First-principles data

Crystal, Space group, Theory, Volume [Å³/atom], expt.
Ta, Fm-3m, LDA, 17.7, "Ta (P-421m): volume 18.44 Å³/atom (295 K, diffraction)"
ordered Sn₀.₂₅Ge₀.₇₅, "P6̄m2, #187", PBEsol, 25.6, -